HSE06@PBE run on tetragonal ordered Sn0.5Si0.5O2 (110) [I41/amd, No. 141], 7.0-Å-thick slab finished: E_vac − E_VBM = 9.23 eV
DFT (LDA) run on monoclinic ordered Hf0.5Ti0.5O2 (010) [Pc, No. 7], 14.8-Å-thick slab finished: E_vac − E_VBM = 7.52 eV
rev-vdW-DF2 run on orthorhombic ordered GeS0.5Se0.5 [Pmc21, No. 26], 2D slab, 4-layer slab (remark: doubtful) finished: E_vac − E_VBM = 4.91 eV [measured: GeS0.5Se0.5 (alloy, Pnma): ionisation energy = 5.6 eV (XPS)]
DFT-PBEsol run on HAlS2, 2D slab finished: E_vac − E_VBM = 5.38 eV
DFT-PBE run on Ta2Rh2TeS7, 2D slab (remark: doubtful) finished: E_vac − E_VBM = 5.37 eV
DFT (LDA) run on B3 aluminium phosphide (110), 7.8-Å-thick slab finished: E_vac − E_VBM = 5.92 eV
DFT-PBEsol run on yttrium orthoaluminate (YAlO3), thin film exposing the (11-20) face, around 8 Å in thickness, indices relative to the ordered structure's axes, outermost O exchanged for Se finished: E_vac − E_VBM = 6.94 eV
HSE06@PBE run on Ga2Al2P3Cl3, thin film exposing the (100) face, around 10 Å in thickness, indices relative to the ordered structure's axes, outermost P exchanged for As finished: E_vac − E_VBM = 5.75 eV
rev-vdW-DF2 run on MnBi2Te4 [R-3m], sheet, 2 layers finished: E_vac − E_VBM = 4.81 eV
vdW-DF-cx run on orthorhombic tantalum(V) oxide (Ta2O5) [Cmmm, No. 65], (010) surface plane, 6.5-Å-thick slab finished: E_vac − E_VBM = 5.50 eV
rSCAN run on orthorhombic Cu2WS2Se2 [Fmm2, No. 42], 2D slab, 2-layer slab (remark: doubtful) finished: E_vac − E_VBM = 5.36 eV
DFT-r2SCAN run on monoclinic HfMoO5 (010) [Cm, No. 8], 5.7-Å-thick slab finished: E_vac − E_VBM = 7.10 eV